Computed values

Ru3IrO8 (ruthenium iridium oxide) (Cmmm) was studied in PBEsol, where its D(E) averaged from about 0.4 eV below to about 0.4 eV above E_F equals 0.557 states/eV per atom.
Measurements on unstrained CrSb2 (orthorhombic marcasite, Pnnm) find an ordered moment of 1.9 μB (for Cr, neutron diffraction). CrSb2 (chromium diantimonide) (Pnn2) (uniaxial strain ∥ [010]: -3.6%) was studied in PBEsol, where its D(E) averaged from about 0.4 eV below to about 0.4 eV above E_F equals 0.388 states/eV per atom, its highest spin magnetic moment among all atomic sites equals 2.412 Bohr magnetons, its elastic strain energy equals 13.27 meV atom⁻¹ and its stress along the uniaxial loading direction (positive for tension) equals -5.350 GPa.
TiVSi2 (titanium vanadium silicide) (Pmm2) (-1.2% equibiaxial strain in (010)) was studied in r2SCAN, where its D(E) averaged from about 0.4 eV below to about 0.4 eV above E_F equals 0.630 states/eV per atom, its elastic strain energy equals 2.107 meV atom⁻¹ and its direction-averaged in-plane stress σ_ip (positive for tension) equals -2.013 GPa.
Within GFN1-xTB (tight binding), SnSi7 (P21/m) (-0.8% uniaxial strain along [001]) is found to have a D(E) averaged from about 0.4 eV below to about 0.4 eV above E_F of 0.125 states/eV per atom, an elastic strain energy of 0.488 meV atom⁻¹ and a stress along the uniaxial loading direction (positive for tension) of -0.956 GPa.
Within r2SCAN, B13C2 (R-3m) (-1.5% equibiaxial strain in (10-10)) is found to have a D(E) averaged from about 0.4 eV below to about 0.4 eV above E_F of 0.191 states/eV per atom, an elastic strain energy of 5.969 meV atom⁻¹ and a direction-averaged in-plane stress σ_ip (positive for tension) of -8.487 GPa.
VMo3S2Te6 (Pmm2) (+3% equibiaxial strain in (010)) was studied in rev-vdW-DF2, where its D(E) averaged from about 0.4 eV below to about 0.4 eV above E_F equals 0.400 states/eV per atom and its direction-averaged in-plane stress σ_ip (positive for tension) equals 4.098 GPa.
WReSe4 (tungsten rhenium selenide) (P2_1/m) (under 6 GPa) was studied in MS2, where its D(E) averaged from about 0.4 eV below to about 0.4 eV above E_F equals 0.297 states/eV per atom.
MnOTe (Imm2) (+1% biaxial strain in the (001) plane) was studied in PBE, where its D(E) averaged from about 0.4 eV below to about 0.4 eV above E_F equals 0.373 states/eV per atom and its highest spin magnetic moment among all atomic sites equals 3.183 Bohr magnetons.
TaRuSi (tantalum ruthenium silicide) (Ima2) (under biaxial strain of +2% in the (001) plane, other dimensions fixed) was studied in r2SCAN, where its D(E) averaged from about 0.4 eV below to about 0.4 eV above E_F equals 0.671 states/eV per atom, its elastic strain energy equals 19.45 meV atom⁻¹ and its direction-averaged in-plane stress σ_ip (positive for tension) equals 10.32 GPa.
Mo3ReS8 (molybdenum rhenium sulfide) (Pmm2) (+1% equibiaxial strain in (010)) was studied in PBE+D3(BJ), where its D(E) averaged from about 0.4 eV below to about 0.4 eV above E_F equals 0.252 states/eV per atom, its elastic strain energy equals 2.315 meV atom⁻¹ and its direction-averaged in-plane stress σ_ip (positive for tension) equals 2.179 GPa.
Within WC, Hf3TaTi4Si8 (hafnium tantalum titanium silicide) (Pm) (remark: doubtful: the average over energy may be far from the value at the Fermi level itself, and can even change the other way) is found to have a D(E) averaged from about 0.4 eV below to about 0.4 eV above E_F of 0.368 states/eV per atom.
Zr2WMoS8 (zirconium tungsten molybdenum sulfide) (P3m1) (uniaxial strain ∥ [1-100]: +0.75%) was studied in PBE+D3(BJ) (remark: doubtful), where its D(E) averaged from about 0.4 eV below to about 0.4 eV above E_F equals 0.157 states/eV per atom.
Ta2Al3C4 (tantalum aluminum carbide) (P6_3/mmc) (-1% equibiaxial strain in (11-20)) was studied in r2SCAN, where its D(E) averaged from about 0.4 eV below to about 0.4 eV above E_F equals 0.128 states/eV per atom, its elastic strain energy equals 3.149 meV atom⁻¹ and its direction-averaged in-plane stress σ_ip (positive for tension) equals -4.409 GPa.
Nb2TiVO8 (niobium titanium vanadium oxide) (Cm) was studied in LDA, where its D(E) averaged from about 0.4 eV below to about 0.4 eV above E_F equals 0.433 states/eV per atom, its spin polarisation near the Fermi level equals 54.17 % and its highest spin magnetic moment among all atomic sites equals 1.544 Bohr magnetons.
Within PBEsol, Ni8Ge3Si5 (Pm) (-2.25% equibiaxial strain in (001)) is found to have a D(E) averaged from about 0.4 eV below to about 0.4 eV above E_F of 0.304 states/eV per atom and a direction-averaged in-plane stress σ_ip (positive for tension) of -6.904 GPa.
TiMo2ReS8 (titanium molybdenum rhenium sulfide) (Pmm2) (-0.5% equibiaxial strain in (010)) was studied in PBE+D3(BJ), where its D(E) averaged from about 0.4 eV below to about 0.4 eV above E_F equals 0.444 states/eV per atom, its elastic strain energy equals 0.684 meV atom⁻¹ and its direction-averaged in-plane stress σ_ip (positive for tension) equals -1.140 GPa.
TaWO4 (tantalum tungsten oxide) (P-42_1m) (ε = +3% along [100], all other strain components zero) was studied in r2SCAN, where its D(E) averaged from about 0.4 eV below to about 0.4 eV above E_F equals 0.350 states/eV per atom, its elastic strain energy equals 12.15 meV atom⁻¹ and its stress along the uniaxial loading direction (positive for tension) equals 11.55 GPa.
CSi5 (P-6m2) (+1% biaxial strain in the (0001) plane) was studied in r2SCAN, where its D(E) averaged from about 0.4 eV below to about 0.4 eV above E_F equals 0.096 states/eV per atom, its elastic strain energy equals 2.401 meV atom⁻¹ and its direction-averaged in-plane stress σ_ip (positive for tension) equals 2.329 GPa.
Within vdW-DF2, NbSn2 intermetallic (Fddd) (uniaxial strain ∥ [001]: -1.2%) is found to have a D(E) averaged from about 0.4 eV below to about 0.4 eV above E_F of 0.523 states/eV per atom.
Within PBE+D3(BJ), MoReS4 (P-3m1) is found to have a D(E) averaged from about 0.4 eV below to about 0.4 eV above E_F of 0.449 states/eV per atom.
beta-copper monoselenide (+0.8% equibiaxial strain in (001)) was studied in PBE, where its D(E) averaged from about 0.4 eV below to about 0.4 eV above E_F equals 0.376 states/eV per atom.
Within PBE, NbHf2SiO8 (P-4m2) (under 1.5 GPa) (remark: doubtful) is found to have a D(E) averaged from about 0.4 eV below to about 0.4 eV above E_F of 0.225 states/eV per atom.
Within revPBE, LuMn4Al8 intermetallic (I4/mmm) is found to have a D(E) averaged from about 0.4 eV below to about 0.4 eV above E_F of 0.705 states/eV per atom.
Within PBEsol, ZrTi3Si8 (zirconium titanium silicide) (Amm2) (uniaxial strain ∥ [100]: +0.75%) (remark: doubtful: the average over energy may be far from the value at the Fermi level itself, and can even change the other way) is found to have a D(E) averaged from about 0.4 eV below to about 0.4 eV above E_F of 0.284 states/eV per atom.